Simulation summary

PBEsol run on La4Y3AlO12 (P-1) finished: atomic volume = 14.0 A^3/atom
MACE-MPA-0 (machine-learned potential) run on Hf5ZrZn2O2 (Amm2) finished: atomic volume = 16.4 A^3/atom
PET-MAD-S 1.6 (machine-learned potential) run on Nb4Mo3WB4 (Cm) finished: atomic volume = 12.8 A^3/atom
rev-vdW-DF2 run on W3Se4STe (Cm) finished: atomic volume = 21.1 A^3/atom
LDA run on YVO4 (I41/amd) finished: atomic volume = 12.7 A^3/atom; vs measured: volume = 13.28 Å³/atom (diffraction)
PET-OMat-S+D3(BJ) (machine-learned potential) run on half-Heusler HfRhAs (F-43m) finished: atomic volume = 18.2 A^3/atom
r2SCAN run on MgLa2Y (P4mm) finished: atomic volume = 32.8 A^3/atom
HSE06 run on LaYO3 (P6/mmm) finished: atomic volume = 20.4 A^3/atom
BEEF-vdW run on Ca2Cu4GeAs3 (P-4m2) finished: atomic volume = 18.4 A^3/atom
r2SCAN run on Sr3Ca5 (R-3m) finished: atomic volume = 47.9 A^3/atom
r2SCAN+D3(BJ)-ATM run on In2VO5 (Cmcm) finished: atomic volume = 13.1 A^3/atom; vs measured: In2VO5 (Pnma): volume = 11.62 Å³/atom (diffraction)
PET-MAD-S 1.6 (machine-learned potential) run on SrPbSe2 (P4/mmm) finished: atomic volume = 30.1 A^3/atom